DFT results

When PbPTe3 (space group R-3, no. 148) is calculated with rev-vdW-DF2, the hole eff. mass (directional harmonic avg.) is 0.243 m_0. We ran r2SCAN meta-GGA on a neutral gallium-on-yttrium antisite in YIn2GaN4 (space group Cm, no. 8) (32-atom simulation cell, with respect to the elemental phases) and found that its ΔE_f is 2.20 eV. We ran MACE-MPA-0 (machine-learned potential) on MnFeGe4 (space group I422, no. 97) (remark: without LO-TO splitting) and found that its maximum zone-center phonon frequency (no LO-TO splitting) is 201 1/cm. When a neutral vacancy on the lithium sublattice (2-fold site) in LiH2OBr (space group Cmcm, no. 63) (40-atom simulation cell, with respect to the elemental phases) is calculated with DFT (PBEsol), the ΔE_f is 4.74 eV. When the ScGe (010) surface (space group Cmcm, no. 63) (d_slab = 5.1 Å) is calculated with DFT (PBE), the surface energy per unit area is 1.02 J/m2. We ran DFT (PBE) on a neutral Co-on-Pt antisite in CoPtSi4 (space group R-3m) (24-atom cell, from the pure elements) (remark: doubtful: it includes the strain energy of another functional's geometry) and found that its ΔE_f is -0.23 eV. We ran r2SCAN meta-GGA on the Te (0001) surface (space group P3_121, no. 152) (d_slab = 8.0 Å) and found that its avg. NN distance r_NN is 2.657 Å, its distance between the top and bottom atomic planes of the slab is 5.167 Å and its shortest interatomic distance is 2.657 Å. When C substituting for P (next to 1 Al and 3 Ga) in GaAlP2 (space group R3m) (under +4.5% of biaxial strain in the (0001) plane ({111} on the underlying cubic axes), 1 in 14) is calculated with DFT (PBEsol), the length of lattice vector a is 4.031 Å, the length of lattice vector c is 18.12 Å, the avg. dopant–NN distance (4 neighbors) is 2.062 Å and the change in average atomic volume is -2.091 %. We ran PET-OMat-S (machine-learned potential) on ordered PbS0.8Te0.2 (space group R-3m, no. 166) and found that its bulk modulus B_0 is 47 GPa. Measurements on Ti2N (I41/amd) find a volume of 12.58 Å³/atom (diffraction). We ran DFT (PBEsol) on delta′-Ti2N and found that its average volume per atom is 12.3 Å3/atom. As measured, bulk ZnTe (cubic, F-43m) has a band gap of 2.26 eV (300 K). We ran HSE06 hybrid DFT on the (110) surface of ZnTe (space group F-43m) (8.7 Å film) and found that its calculated smallest valence-to-conduction band gap at the same k-point is 2.623 eV. We ran r2SCAN meta-GGA on the Ga2AlSb3 (11-20) surface (space group P3m1, no. 156) (d_slab = 4.4 Å) and found that its electron affinity χ is 3.77 eV.